Ni3AuSi6 (R-3m): calculated and measured properties

Lattice constant c. Calculations give 34 Å with GGA-PBE. In the lab it is 33.87 Å (single crystal, single-crystal X-ray diffraction).

Lattice constant a. Calculations give 3.775 Å with GGA-PBE. Experiment gives 3.769 Å (single crystal, single-crystal X-ray diffraction).